Task: estimate the BLYP result for monoclinic Ta2YLaO8 [P2] (+3.6% shear strain between [010] and [001]).
Answer: calculated direct band gap 4.205 eV

Q: What does MGGAC give for CsAuHgTe2 [Cmme]?
A: The calculated direct band gap is 1.833 eV.

Q: What does GGA-PBEsol give for monoclinic SnCa2Sr4GeSe8 [C2/m] (+1.2% shear strain between [001] and [010])?
A: The calculated direct band gap is 1.650 eV.

Q: What does DFT-LDA give for orthorhombic CdSeO4 [Pmn21]?
A: The calculated direct band gap is 2.132 eV.

Experimentally, ZnTe (F-43m) has a band gap of 2.39 eV (2 K).
Task: estimate the HSE result for hexagonal ZnTe [P6422].
Answer: calculated direct band gap 1.293 eV

Q: What does HSE give for monoclinic GaSc6LaN8 [C2/m]?
A: The calculated direct band gap is 0.665 eV.

Task: estimate the sX-LDA result for monoclinic Al3Ga2AsSb4 [Cm].
Answer: calculated direct band gap 0.801 eV

In the lab, unstrained Hf2SSe3 (alloy, P-3m1) shows a band gap of 1.35 eV (300 K, optical absorption edge).
Q: What does HSE give for trigonal Hf2SSe3 [P3m1] (-1% biaxial strain in the (0001) plane)?
A: The calculated direct band gap is 1.979 eV.